Formula	Symmetry	Case	experiment	Theory	Remark	Result
rhombohedral Sr<sub>2</sub>AuO<sub>2</sub>Cl	R-3m	-	-	r²SCAN	-	average volume per atom 22.3 Å³ per atom
orthorhombic Y<sub>2</sub>ScInN<sub>4</sub>	Pmmm	P = 2.5 GPa	-	mBJ	-	calculated E<sub>g</sub>^dir 1.717 eV
tetragonal Mg<sub>2</sub>PtAg	P4/mmm	-	-	HSE06	-	calculated band-gap energy 0.00 eV
tetragonal In	I4/mmm	-1.5% biaxial strain parallel to (100)	unstrained In (I4/mmm): volume = 25.49 Å³/atom (diffraction)	PET-OMat-S (machine-learned potential)	-	average volume per atom 26.9 Å³ per atom
tetragonal LaYSbO<sub>2</sub>	I4mm	-	-	PBEsol	-	out-of-plane (c-axis) ρλ product 5526 10⁻¹⁶ Ω m²
triclinic CuNb<sub>2</sub>S<sub>5</sub>O	P1	under uniaxial strain of +1.5% in the [010] direction	-	r²SCAN-L	-	mean density of states in a window of roughly ±0.2 eV centred on E<sub>F</sub> 0.297 states/eV per atom
orthorhombic Mo<sub>2</sub>SiC	Imm2	-	-	LDA	doubtful: it includes the strain energy of another functional's geometry	formation energy per atom 0.01 eV/atom
tetragonal Rh<sub>5</sub>Co	P4/mmm	P = 6 GPa	-	PBEsol	-	total magnetic moment per atom 0.00 Bohr magnetons per atom
tetragonal Mn<sub>2</sub>IrGe	P4/mmm	-	-	r²SCAN+rVV10	-	average volume per atom 13.9 Å³ per atom
Zr2TiPt3GeSi2	Imm2	-	-	PBE0	-	calculated E<sub>g</sub>^dir 2.573 eV
monoclinic SnGe<sub>3</sub>C<sub>2</sub>	Cm	P = 4 GPa	-	r²SCAN	-	lowest optical-branch frequency at the BZ center (negative for an imaginary mode) 74.58 cm⁻¹
B2 FeSi	-	-1% biaxial strain parallel to (111)	-	LAK	-	mean density of states in a window of roughly ±0.2 eV centred on E<sub>F</sub> 0.144 states/eV per atom; strain energy 2.867 meV atom⁻¹; average in-plane stress (tensile positive) -4.500 GPa
tetragonal AlBP<sub>2</sub>	P-4m2	-1% biaxial strain parallel to (001)	-	PET-OMAD-S (machine-learned potential)	-	strain energy 1.795 meV atom⁻¹; average in-plane stress (tensile positive) -1.887 GPa
trigonal Bi<sub>4</sub>Sb<sub>2</sub>S<sub>3</sub>	P-3m1	-	-	rVV10	-	formation energy per atom -0.19 eV/atom
monoclinic Na<sub>2</sub>MoO<sub>2</sub>Te<sub>2</sub>	C2/c	-	-	HSE06	-	formation energy per atom -1.21 eV/atom
rhombohedral TiNBr	R-3m	uniaxial strain ∥ [11-20]: -3%, transverse dimensions constant	-	rVV10	-	lowest optical-branch frequency at the BZ center (negative for an imaginary mode) 77.68 cm⁻¹
CsMg4SbBi2	P4/mmm	-	-	r²SCAN+D3(BJ)-ATM	-	average volume per atom 32.5 Å³ per atom
cubic BaCaNb<sub>2</sub>O<sub>6</sub>	Fm-3m	P = 7.5 GPa	-	HSE06	-	average volume per atom 12.7 Å³ per atom
tetragonal ZnCdGeSiAs<sub>4</sub>	I-4	-	-	MACE-MPA-0 (machine-learned potential)	-	average volume per atom 24.4 Å³ per atom
orthorhombic Y<sub>2</sub>Pt<sub>2</sub>Ag	Immm	keeping the Y<sub>2</sub>Pt<sub>2</sub>Cu lattice	-	HSE06	doubtful: the average over energy may be far from the value at the Fermi level itself, and can even change the other way	mean density of states in a window of roughly ±0.2 eV centred on E<sub>F</sub> 0.423 states/eV per atom
CaAg5Ga	I-4m2	-	-	HSE12s	-	average volume per atom 19.8 Å³ per atom
hexagonal RbLuO<sub>2</sub>	P6<sub>3</sub>/mmc	-	-	HSE06	-	calculated E<sub>g</sub>^dir 5.169 eV
orthorhombic Mg<sub>2</sub>Pd<sub>2</sub>Ga	Immm	-	-	BEEF-vdW	without LO-TO splitting	highest-frequency Γ mode without LO–TO splitting 288 cm⁻¹
tetragonal W<sub>4</sub>AlC	I422	-	-	MACE-MPA-0 (machine-learned potential)	-	Γ-point frequency of the computational cell's topmost phonon branch 486.8 cm⁻¹
cubic PtAlPb	F-43m	-	-	OFR2	-	mean density of states in a window of roughly ±0.2 eV centred on E<sub>F</sub> 0.323 states/eV per atom; average Fermi velocity 9.853 10⁵ m/s
tetragonal In<sub>2</sub>Al<sub>3</sub>PAs<sub>4</sub>	I-4m2	P = 4 GPa	-	CAM-B3LYP	-	calculated band-gap energy 4.60 eV
ScTaO4	P21/c	-	-	PET-MAD-S 1.6+D3(BJ) (machine-learned potential)	-	lowest optical-branch frequency at the BZ center (negative for an imaginary mode) 67.86 cm⁻¹; directionally averaged lattice thermal conductivity κ<sub>L</sub> at 300 K 8.891 W m⁻¹ K⁻¹; mean phonon thermal conductivity κ<sub>ph</sub> at 300 K, excluding phonon-isotope scattering 8.894 W m⁻¹ K⁻¹
Al3As2Sb	I-4m2	-	-	r²SCAN	-	formation energy per atom -0.47 eV/atom
Ti2Nb2SeS	Imma	-	-	r²SCAN+D3(BJ)	-	formation energy per atom -0.98 eV/atom
PrScPt2Zn	F222	-	-	PBEsol+SOC	-	calculated band-gap energy 0.00 eV
triclinic Zr<sub>8</sub>TaW	P-1	-	-	vdW-DF3-opt1	-	mean density of states in a window of roughly ±0.4 eV centred on E<sub>F</sub> 1.393 states/eV per atom
Ba2SrB2O6	R-3m	-	-	PBEsol	-	Voigt–Reuss–Hill shear modulus 33.27 GPa; Young's modulus (Voigt–Reuss–Hill average) 88.02 GPa; elastic tensor component C<sub>11</sub> 170.6 GPa; elastic tensor component C<sub>12</sub> 83.64 GPa; elastic tensor component C<sub>13</sub> 52.13 GPa